Computed values

HSE06 run on Sn₂Nb₂O₇ (No. 12) finished: computed largest gap near EF = 2.842 eV, computed E_gap (HOMO-LUMO) = 2.842 eV [observed: Sn2Nb2O7 (Fd-3m): band gap 2.3 eV (powder, diffuse reflectance absorption edge)]
r²SCAN run on chalcopyrite AGS (No. 122), Mn replacing Ag (MnAg), 1 in every 8 substituted (remark: doubtful: the moment doesn't fit the electron count, so bands are partly filled on this k-mesh) finished: computed largest gap near EF = 1.392 eV, computed E_gap (HOMO-LUMO) = 0.000 eV [observed: undoped AgGaS2 (chalcopyrite, I-42d): band gap 2.55 eV]
optB88-vdW run on CaZnHf2N4 (Cmcm), Li substituting for Zn, 1 in 4 finished: computed largest gap near EF = 0.762 eV, computed E_gap (HOMO-LUMO) = 0.000 eV
HSE06 run on In2Si2O7 (C2/m), Zr substituting for In, 1 in 8 finished: computed largest gap near EF = 4.564 eV, computed E_gap (HOMO-LUMO) = 0.000 eV
B3LYP run on Rb₂NaCrCl₆ (No. 225), vanadium replacing Cr, 1 in every 4 substituted (remark: doubtful) finished: computed largest gap near EF = 2.937 eV
GGA-PBEsol run on Sr₂LuBiO₆ (No. 12), Cd replacing Lu (CdLu), 1 in every 4 substituted (remark: doubtful: the moment doesn't fit the electron count, so bands are partly filled on this k-mesh) finished: computed largest gap near EF = 1.618 eV, computed E_gap (HOMO-LUMO) = 0.000 eV
HSE06 run on Rb₅AgSb₂ (No. 166), neutral Ag vacancy (VAg), 32 atoms/cell (remark: doubtful) finished: computed largest gap near EF = 0.626 eV, computed E_gap (HOMO-LUMO) = 0.626 eV
r²SCAN run on CrPO₅ (No. 9), vanadium replacing Cr, 1 in every 4 substituted finished: computed largest gap near EF = 1.360 eV, computed E_gap (HOMO-LUMO) = 1.360 eV
r²SCAN run on FeTi2O5 (Cmcm), F substituting for O (next to 1 Fe and 3 Ti), 1 in 30 finished: computed largest gap near EF = 1.207 eV, computed E_gap (HOMO-LUMO) = 0.078 eV
r2SCAN+D3(BJ)-ATM run on 6H-zinc(II) sulfide, Se replacing S (SeS) (site 1 of 3), 1 in every 24 substituted finished: computed largest gap near EF = 2.695 eV, computed E_gap (HOMO-LUMO) = 2.695 eV [observed: undoped ZnS (6H, P63mc): band gap 3.84 eV]
PBEsol0 run on CsZnAs (No. 12), P replacing As (PAs), 1 in every 12 substituted finished: computed largest gap near EF = 2.332 eV, computed E_gap (HOMO-LUMO) = 2.332 eV
HSE06 run on ullmannite-type IrBiSe, Sn replacing Bi (SnBi), 1 in every 8 substituted finished: computed largest gap near EF = 1.070 eV, computed E_gap (HOMO-LUMO) = 0.000 eV
r2SCAN+D3(BJ)-ATM run on KNaTa₂O₆ (No. 38), W replacing Ta (WTa), 1 in every 6 substituted finished: computed largest gap near EF = 2.167 eV, computed E_gap (HOMO-LUMO) = 0.000 eV
DD-RSH-CAM run on CuMnGaS₃ (No. 1), neutral antisite Cu on the S sublattice (CuS) (next to 2 Cu, 1 Ga and 1 Mn), 36 atoms/cell (remark: doubtful) finished: computed largest gap near EF = 1.442 eV
HSE12 run on pyrochlore manganese pyroantimonate (remark: not the ground state) finished: computed largest gap near EF = 1.982 eV, computed E_gap (HOMO-LUMO) = 1.982 eV, largest atomic spin magnetic moment = 4.524 μB
HSE06 run on CdHgZn₃Te₅ (No. 160), Br replacing Te (BrTe) (site 1 of 5), 1 in every 20 substituted finished: computed largest gap near EF = 0.905 eV, computed E_gap (HOMO-LUMO) = 0.000 eV